{"formula": "ordered InGaSe2.5Te0.5", "sg": "#1", "case": "neutral missing Se atom (site 1 of 5), 30 atoms per supercell", "xc": "HSE06+D3(BJ)", "calculated maximum bandgap in the neighbourhood of the Fermi energy [eV]": 1.433, "calculated gap between the highest occupied and lowest unoccupied levels [eV]": 1.433}
{"formula": "3R-copper gallium oxide", "case": "Rh on the Cu site, doped with 7.69% rhodium", "xc": "LDA+U", "remark": "doubtful", "calculated maximum bandgap in the neighbourhood of the Fermi energy [eV]": 0.591, "experiment": "undoped CuGaO2 (R-3m): band gap 2.55 eV (powder, optical absorption)"}
{"formula": "MgZn3S4", "sg": "P-43m", "xc": "LAK", "calculated maximum bandgap in the neighbourhood of the Fermi energy [eV]": 3.422, "calculated gap between the highest occupied and lowest unoccupied levels [eV]": 3.422, "experiment": "Zn0.75Mg0.25S (alloy, P63mc): band gap 3.95 eV (film, 300 K, optical transmission)"}
{"formula": "M-type gadolinium tantalate", "xc": "DD-r²SCANH", "calculated maximum bandgap in the neighbourhood of the Fermi energy [eV]": 6.324, "calculated gap between the highest occupied and lowest unoccupied levels [eV]": 6.324, "highest spin moment of any atom [Bohr magnetons]": 6.954}